Computed values

Na3TaSe2S2 in Fmm2 was studied in HISS, where its average volume per atom equals 30.2 A^3/atom.
Within r2SCAN meta-GGA, NiCu7 in Fm-3m is found to have an average volume per atom of 11.3 A^3/atom.
Within DFT (PBEsol), Hf2SnSb3 in P-4m2 is found to have an average volume per atom of 23.1 A^3/atom.
Within DFT-LDA, SnGe3Te4 in Pm-3m is found to have an average volume per atom of 26.6 A^3/atom.
In the lab, CuSbS2 (Pnma) at ambient pressure shows a volume of 20.70 Å³/atom (diffraction). Within DFT (PBEsol), chalcostibite CuSbS2 in Pnma (at 2 GPa) is found to have an average volume per atom of 19.4 A^3/atom.
When PbTe (Fm-3m) is measured, the volume is 29.18 Å³/atom (diffraction). PbTe in P6_3/mmc was studied in DFT (PBEsol), where its average volume per atom equals 33.9 A^3/atom.
Within PET-OMAD-S (machine-learned potential), Cr3Si-type Ta3Pt is found to have an average volume per atom of 16.9 A^3/atom.
Er2Ni2Al in Immm was studied in SevenNet-l3i5 (machine-learned potential), where its average volume per atom equals 18.4 A^3/atom.
Mo2Al3 in P4/m was studied in DFT-LDA, where its average volume per atom equals 14.6 A^3/atom.
NaLiTa2S4 in P-3m1 (-1% isotropic strain within the (0001) plane) was studied in LDA+SOC, where its average volume per atom equals 15.6 A^3/atom.
Within r2SCAN meta-GGA, Nb4Ir in I4/m is found to have an average volume per atom of 17.1 A^3/atom.
Within DFT-LDA, MoPAs in Cmc2_1 (-0.75% isotropic strain within the (001) plane) is found to have an average volume per atom of 15.1 A^3/atom.
Within vdW-DF, SrCa2LaRh in P4/mmm is found to have an average volume per atom of 37.5 A^3/atom.
Experiment gives SrNiF6 (R-3m) a volume of 12.02 Å³/atom (diffraction). SrNiF6 in R-3m was studied in DFT-LDA, where its average volume per atom equals 11.3 A^3/atom.
Within r2SCAN meta-GGA, Rb2Ag2SeTe in P-6m2 is found to have an average volume per atom of 32.1 A^3/atom.
Within r2SCAN meta-GGA, GaAuO3 in Cmmm is found to have an average volume per atom of 11.5 A^3/atom.
Rb2LiSb in F-43m was studied in MACE-MPA-0+D3(BJ) (machine-learned potential), where its average volume per atom equals 31.6 A^3/atom.
Within HSE06 hybrid DFT, Ti6AlSi in P-6m2 is found to have an average volume per atom of 15.9 A^3/atom.
Within r2SCAN meta-GGA, Ni2AlSi2 in P-3m1 is found to have an average volume per atom of 12.5 A^3/atom.
Within PET-OMat-S (machine-learned potential), Sr4CaTe5 in I4/mmm is found to have an average volume per atom of 37.0 A^3/atom.
Within r²SCAN+SOC, NbPt in Amm2 is found to have an average volume per atom of 16.6 A^3/atom.
Within HSE12s, PtPd2 in P-3m1 (+3% isotropic strain within the (0001) plane) is found to have an average volume per atom of 15.2 A^3/atom.
RbSnBr3 in R-3c was studied in PET-OMAD-S (machine-learned potential), where its average volume per atom equals 36.7 A^3/atom.
Within HSE06 hybrid DFT, CsF2 in I4/mmm is found to have an average volume per atom of 21.9 A^3/atom.